Simulation summary

When Cu3 S3 Se1 V1 in R3m is calculated with AM05+U, the theoretical lowest direct bandgap is 1.630 eV.
When Ca1 Cs2 S1 Se3 Zn2 in Cm is calculated with OFR2, the theoretical lowest direct bandgap is 2.098 eV.
When Fe2 Os1 P8 Ru1 in C2/m (uniaxial [001] strain of +2%) is calculated with WC, the theoretical lowest direct bandgap is 0.390 eV.
We ran r2SCAN on Ca1 F6 Zr1 in C2/m (in the CaTiF6 lattice) and found that its theoretical lowest direct bandgap is 7.836 eV.
We ran HSE06 on H6 Ir1 K1 Pb1 in P3m1 and found that its theoretical lowest direct bandgap is 3.151 eV.
When 6H-CdI2 in P3m1 is calculated with r2SCAN+rVV10, the theoretical lowest direct bandgap is 2.873 eV. As measured, CdI2 (P63mc) has a smallest direct gap of 3.8 eV (at an unstated temperature, by optical reflectivity, on a single crystal).
We ran PBEsol+D3 on BeSe in P4/nmm (+0.5% uniaxial strain along [100]) and found that its theoretical lowest direct bandgap is 4.074 eV. Experiment gives unstrained BeSe (zincblende, F-43m) a smallest direct gap of 5.5 eV (direct gap at zone centre).
When Al1 Ga3 In2 Sb6 in Pmm2 is calculated with HISS, the theoretical lowest direct bandgap is 0.882 eV.
We ran HISS on Cd2 Pb1 S3 in Imm2 (uniaxial [001] strain of +3%) and found that its theoretical lowest direct bandgap is 2.819 eV.
We ran WC on C4 Si3 Ti1 in Amm2 (uniaxial [010] strain of +1.5%) and found that its theoretical lowest direct bandgap is 1.551 eV.
We ran HSE06 on InAlPAs in P3m1 (+3% shear strain between [1-100] and [0001]) and found that its theoretical lowest direct bandgap is 1.689 eV.
When CoAsO4 in C2/m (at 6 GPa) is calculated with GW (G₀W₀@r2SCAN), the theoretical lowest direct bandgap is 3.221 eV.